Calculated properties

Ti-Mo-Cu compound Ti<sub>6</sub>MoCu in Pmmm; HSE; calculated E<sub>g</sub> 0.00 eV
C2I6Se in P21/m, at 3 GPa; GLLB-SC; calculated E<sub>g</sub> 0.49 eV
AlAs<sub>3</sub>B<sub>5</sub>N<sub>3</sub> in Amm2; GFN1-xTB (tight binding) (remark: doubtful: it relaxed to a cell whose proportions differ from the given one's by over 8%); calculated E<sub>g</sub> 0.00 eV
Hf<sub>4</sub>N (hafnium nitride) in Cmce, at p = 5 GPa; MS-PBEl; calculated E<sub>g</sub> 0.00 eV
PbZrN<sub>2</sub> (lead zirconium nitride) in R-3m; HISS; calculated E<sub>g</sub> 0.64 eV
rhombohedral InRb2AsBr6 in R-3; PBE0; calculated E<sub>g</sub> 1.77 eV
Ti-Co-Bi compound Ti<sub>6</sub>CoBi in Pm-3, at p = 6 GPa; rMS-RPBEl; calculated E<sub>g</sub> 0.00 eV
H<sub>2</sub>HfSe in R3m; RS-DDH; calculated E<sub>g</sub> 0.99 eV
Au-Ag-In compound Au<sub>9</sub>AgIn<sub>2</sub> in P4/mmm; r²SCAN; calculated E<sub>g</sub> 0.00 eV
ordered LiCNSe<sub>0.5</sub>S<sub>0.5</sub> in P1, P1 ordering, 56% unlike pairs; HSE; calculated E<sub>g</sub> 5.32 eV
ZrCu4Cd in F-43m, on the lattice of ZrCu4Zn; SCAN; calculated E<sub>g</sub> 0.00 eV
Ca2RuPtO6 in C2/m; LDA; calculated E<sub>g</sub> 0.00 eV
La5PSb4 in I4/mmm; GGA-PBEsol; calculated E<sub>g</sub> 0.00 eV
bcc Ar in Im-3m; rVV10; calculated E<sub>g</sub> 8.29 eV [observed: Ar (fcc, Fm-3m): band gap 14.19 eV]
Ca<sub>2</sub>PdCuP<sub>2</sub> (calcium palladium copper phosphide) in P-6m2; LDA; calculated E<sub>g</sub> 0.00 eV
Ni-Au-In-Sn compound Ni<sub>8</sub>AuInSn<sub>2</sub> in P3m1, at p = 8 GPa; r²SCAN; calculated E<sub>g</sub> 0.00 eV
PdIn2Br4Cl2 in I4/mmm, -1.5% uniaxial strain along [001]; HSE; calculated E<sub>g</sub> 0.83 eV
As<sub>2</sub>Se<sub>5</sub>Sn<sub>2</sub> in P-3m1; HSE06+D3; calculated E<sub>g</sub> 0.32 eV
C<sub>8</sub>H<sub>6</sub>As<sub>2</sub>O<sub>2</sub>Te<sub>4</sub> in P-1, at p = 1.5 GPa; rev-vdW-DF2; calculated E<sub>g</sub> 0.00 eV
CrRh2Se4 in C2/m, spins parallel; HSE; calculated E<sub>g</sub> 0.00 eV
Cu-Ti compound Cu<sub>3</sub>Ti in Pmmn; r2SCAN+SOC; calculated E<sub>g</sub> 0.00 eV
InS in Pnnm; r²SCAN; calculated E<sub>g</sub> 1.79 eV [observed: band gap 1.9 eV (single crystal, 300 K, optical measurements)]
ordered In<sub>0.125</sub>Al<sub>0.875</sub>As<sub>0.875</sub>Sb<sub>0.125</sub> in Cm; GW (G₀W₀@r2SCAN); calculated E<sub>g</sub> 1.85 eV
ordered Si<sub>0.4</sub>Ge<sub>0.6</sub> in R3m, at p = 3 GPa; HSE; calculated E<sub>g</sub> 1.04 eV [observed: Si0.4Ge0.6 (alloy, amorphous): optical gap 1.41 eV (film, hydrogenated alloy)]